DFT results

CoRu in P6₃/mmc; rSCAN (remark: doubtful: it includes the strain energy of another functional's geometry); formation energy: 0.22 eV/atom
NiGeSTe in R3m; PBE (remark: doubtful: it includes the strain energy of another functional's geometry); formation energy: -0.03 eV/atom
GeBiSb₃Te₇ in P3m1; PBEsol (remark: doubtful: it includes the strain energy of another functional's geometry); formation energy: -0.13 eV/atom
TiWN₂ in P4/mmm; WC (remark: doubtful: it includes the strain energy of another functional's geometry); formation energy: -0.95 eV/atom
Ga₃In₂N₅ in R-3m; PET-OMat-S (machine-learned potential); formation energy: 0.13 eV/atom
Sn₅C₄Ge in P3m1; LDA; formation energy: 0.84 eV/atom
CdTiCo6C2 in P4/mmm; r²SCAN; formation energy: 0.02 eV/atom
Pt₆GaBi in P4/mmm; r²SCAN; formation energy: -0.24 eV/atom
tetragonal LaOF in P4/nmm; BLYP; formation energy: -4.11 eV/atom; vs observed: LaOF (R-3m): formation enthalpy -1211 kJ/mol, or -4.184 eV/atom (powder, 298 K, oxide melt drop solution calorimetry)
VNbSe₄ in P-6m2; LDA (remark: doubtful: it includes the strain energy of another functional's geometry); formation energy: -0.79 eV/atom
GaAlBi₂ in R3m; PBE+D3; formation energy: 0.04 eV/atom
Y6ScInN8 in P2/m; LAK (remark: doubtful: it includes the strain energy of another functional's geometry); formation energy: -1.64 eV/atom